DFT results

PBEsol run on Mn5B2 [C2/c] finished: net spin moment = 0.25 μB per atom
PBEsol run on Ga2Al2NP3 [Cm], -1% biaxial strain in the (100) plane finished: average volume per atom = 17.1 A^3/atom
r2SCAN run on Cd3AsCl3 [Pm] finished: average volume per atom = 31.3 A^3/atom; vs experiment: Cd3AsCl3 (Pnma): volume = 26.93 Å³/atom (diffraction)
HSEsol run on Ta7In [Cmmm], at 9 GPa finished: theoretical VBM–CBM gap = 0.00 eV
r2SCAN run on TlYbBr3 [Pm-3m] (remark: doubtful: two programs disagree under PBEsol) finished: formation energy per atom = -1.92 eV per atom
LDA run on Cu2InSn [Pmmn], started as Pmmn finished: density of states within about 0.2 eV of the Fermi energy = 0.347 states/eV per atom
MVS run on cubic Ba2BiTaO6 [Fm-3m], at 2.5 GPa finished: hole effective mass mh* harmonically averaged over directions = 0.350 mₑ
r2SCAN+rVV10+SOC run on ZrCrSe4 [P2/m] finished: density of states within about 0.2 eV of the Fermi energy = 0.407 states/eV per atom, highest spin moment of any atom = 2.937 Bohr magnetons, maximum absolute m_orb over all atomic sites = 0.007 Bohr magnetons
SCAN+rVV10 run on Cs3RbSe2 [P-4m2], on the lattice of Cs3RbS2 finished: theoretical VBM–CBM gap = 2.11 eV
HSEsol run on TiV2NbO8 [C222] finished: theoretical VBM–CBM gap = 0.00 eV
HSE06+D3 run on C12H14Cl2N2O8 [P-1], at 4.5 GPa finished: calculated density = 2.005 g cm⁻³, average distance from each atom to its closest neighbor = 1.183 Å, d_min(H–first shell) = 1.075 Å, maximum first-shell H–neighbour separation r_max = 1.085 Å, volumetric strain = -16.79 %
r2SCAN run on Mo3CoPt2Ni2 [Pmmm] (remark: doubtful: it includes the strain energy of another functional's geometry) finished: formation energy per atom = -0.07 eV per atom
PBEsol run on La3In2Ga [P-3m1] finished: density of states within about 0.2 eV of the Fermi energy = 0.603 states/eV per atom, Voigt–Reuss–Hill shear modulus = 23.07 GPa, polycrystalline Young's modulus (Hill) = 60.77 GPa, elastic constant C11 = 97.97 GPa, elastic constant C12 = 40.07 GPa, elastic constant C13 = 27.71 GPa
rev-vdW-DF2 run on HgSnSeTe [P63mc], at 3 GPa finished: average volume per atom = 30.1 A^3/atom
PBEsol run on Hf2Rh2GaAl [P-6m2] finished: lowest zone-center optical phonon frequency (negative if imaginary) = 45.70 1/cm
r2SCAN run on BaPdAuGa [R3m] finished: average volume per atom = 24.7 A^3/atom